| Compound | Symmetry | Case | Functional | Remark | Result | expt. |
|---|---|---|---|---|---|---|
| GaAlO3 | #148 | - | MACE-MPA-0 (machine-learned potential) | - | average volume per atom 9.3 Å^3/atom | - |
| HgZn2S2Te | #156 | - | PBEsol | - | GH 16.30 GPa; E_VRH 44.71 GPa; single-crystal elastic constant C11 83.05 GPa; single-crystal elastic constant C12 40.88 GPa; single-crystal elastic constant C13 41.08 GPa; single-crystal elastic constant C33 115.7 GPa | - |
| CuPt-type GaInP2 | - | - | RPBE | - | calculated band gap Eg 0.67 eV | band gap 1.85 eV (CuPt-ordered, 298 K, ordered alloy, smallest gap observed) |
| NbTaC2 | #187 | -0.8% biaxial strain in the (0001) plane | PET-OMat-S (machine-learned potential) | - | E_strained − E_unstrained 2.811 meV per atom; direction-averaged in-plane stress σip (positive for tension) -4.252 GPa | - |
| InAl2BSb4 | P3m1 | - | SCAN | doubtful: it includes the strain energy of another functional's geometry | E_form 0.13 eV per atom | - |
| anti-CdCl2-type Cs2O | - | -1.2% biaxial strain in the (0001) plane | PBEsol | - | out-of-plane strain ε⊥ for the (0001) orientation 1.417 % | - |
| Hf2Zr3O10 | I4/mmm | +1.2% biaxial strain in the (001) plane | MACE-MPA-0 (machine-learned potential) | - | E_strained − E_unstrained 5.847 meV per atom; direction-averaged in-plane stress σip (positive for tension) 6.826 GPa | - |
| Ca4PSbO | #107 | - | PBE+D3(BJ) | - | average volume per atom 23.4 Å^3/atom | - |
| ZrHf3O8 | #111 | -1% uniaxial strain along [001] | LDA | - | calculated band gap Eg 4.16 eV | - |
| NbRb3O8 | #121 | - | r2SCAN | - | calculated band gap Eg 3.35 eV | - |
| PdCo2 | #164 | -2% biaxial strain in the (0001) plane | MACE-MPA-0 (machine-learned potential) | without LO-TO splitting | top zone-centre optical mode 257 cm-1 | - |
| In2ClBr | - | sheet, +3% biaxial strain in its plane | PBE | doubtful | VBM depth below vacuum 5.11 eV | - |
| FeBiO3 | #160 | - | revPBE | - | D(E) averaged from about 0.2 eV below to about 0.2 eV above EF 0.523 states/eV per atom; spin polarization near the Fermi level -57.06 %; maximum spin magnetic moment on a single atom 2.712 μB | FeBiO3 (R3c): ordered moment 3.75 μB (for Fe) |
| beta-MnO2 | P42/mnm | - | PET-OMat-S (machine-learned potential) | - | average volume per atom 9.8 Å^3/atom | volume 9.25 Å³/atom (diffraction) |
| HfGeSi2O8 | #119 | - | SevenNet-0 (machine-learned potential) | - | average volume per atom 10.4 Å^3/atom | - |
| TaSbO5 | #6 | - | PBEsol | - | average volume per atom 13.7 Å^3/atom | - |
| Zr3GeO8 | I-42m | - | PBEsol | - | a-axis length 5.003 angstrom; unit-cell edge length c 10.43 angstrom; density 6.035 g/cc; mean nearest-neighbour distance 1.946 angstrom; shortest O–neighbor distance in the first coordination shell 1.785 angstrom; largest O–ligand distance in the first coordination shell 2.164 angstrom | a = 5.005, c = 10.55 Å (neutron diffraction) |
| GeSc2Se2Te2 | #44 | - | PBE | doubtful: the gap is so narrow that the bands may be inverted | direction-averaged hole mass mh (harmonic mean) 0.201 m0 | - |
| ScB2N3 | #156 | - | rev-vdW-DF2 | - | density 3.251 g/cc; mean nearest-neighbour distance 1.686 angstrom; a-axis length 2.682 angstrom; unit-cell edge length c 17.80 angstrom; mean first-shell distance at the Sc site 2.093 angstrom | - |
| laffittite (HgAgAsS3) | - | +1.6% biaxial strain in the (010) plane | LDA | - | calculated minimum vertical band gap 1.334 eV | unstrained HgAgAsS3 (Cc): band gap 1.9 eV (powder) |
| BaSrTi2O6 | P4/mmm | +1.5% biaxial strain in the (100) plane | PBEsol | - | average volume per atom 12.4 Å^3/atom | - |
| Co3PtSiS2 | #166 | at 15 GPa | PBE | - | D(E) averaged from about 0.2 eV below to about 0.2 eV above EF 0.813 states/eV per atom; spin polarization near the Fermi level 13.94 %; maximum spin magnetic moment on a single atom 0.543 μB | - |
| Ga2B2N3P | #25 | - | GW (G0W0@PBEsol) | - | calculated minimum vertical band gap 2.439 eV | - |
| MoWS2Se2 | - | 2D slab, +1.6% biaxial strain in its plane | PBEsol | doubtful | VBM depth below vacuum 5.30 eV | - |
| CdZn3O4 | P3m1 | -1.5% biaxial strain in the (0001) plane | HSE06@PBE | - | calculated minimum vertical band gap 1.695 eV | CdZn3O4 (alloy, P63mc): band gap 2.46 eV (film, near-band-edge luminescence) |
| Fe6TaSi6 | #65 | - | PBE | doubtful | D(E) averaged from about 0.4 eV below to about 0.4 eV above EF 0.833 states/eV per atom; maximum spin magnetic moment on a single atom 1.337 μB | - |
| MoW3Se2Te6 | #6 | -0.5% biaxial strain in the (001) plane | optB88-vdW | - | D(E) averaged from about 0.4 eV below to about 0.4 eV above EF 0.281 states/eV per atom | - |
| rutile (TiO2) | - | - | PBEsol | - | calculated band gap Eg 1.85 eV | band gap 3.1 eV (rutile, nominal reported gap) |
| Sn2Cd3Pt3 | #6 | +3% uniaxial strain along [001] | PBEsol | doubtful | unit-cell edge length c 6.441 angstrom; largest Sn–ligand distance in the first coordination shell 2.963 angstrom | - |
| NbVLi2O6 | #148 | - | PBE | - | density 4.180 g/cc; mean nearest-neighbour distance 1.922 angstrom; a-axis length 5.135 angstrom; unit-cell edge length c 13.24 angstrom; average V-site bond length (6 nearest neighbors) 1.885 angstrom | - |
| AlCrNiO4 | #74 | - | PBE+U | - | average volume per atom 10.2 Å^3/atom | - |
| SnGeC2 | #8 | +0.5% biaxial strain in the (001) plane | r2SCAN | - | largest Ge–ligand distance in the first coordination shell 2.027 angstrom; out-of-plane strain ε⊥ for the (001) orientation -0.136 % | - |